Computed values

PET-OMAD-S (machine-learned potential) run on Pt2HgSn4 [R-3m] finished: volume = 22.8 Å³/atom
SevenNet-l3i5 (machine-learned potential) run on GdLu5N6 [C2/m] finished: volume = 13.8 Å³/atom
HSE06 hybrid DFT run on Ir4In3Pb3 [P2/m] finished: volume = 20.5 Å³/atom
DFT (PBEsol) run on Ta2Ru4CoNi [P4/mmm], -3% strain applied along the [001] axis finished: volume = 13.4 Å³/atom
r2SCAN+rVV10 run on MnS2 [P63mc], -1.2% biaxial strain in the (0001) plane finished: volume = 18.1 Å³/atom; vs lab value: unstrained MnS2 (Pa-3): volume 18.76 Å³/atom (diffraction)
PET-OMat-S (machine-learned potential) run on WTaCo8Al2 [P3m1] finished: volume = 12.1 Å³/atom
HSE06 hybrid DFT run on BaMoSe3 [Pm-3m] finished: volume = 25.1 Å³/atom
DFT (PBEsol) run on CaZn [Pm-3m] finished: volume = 23.6 Å³/atom